C₃H₄CuN₃S (P2₁/c) | r2SCAN+rVV10 | V/N 10 Å^3/atom [experimental value: volume 10.38 Å³/atom (296 K, diffraction)]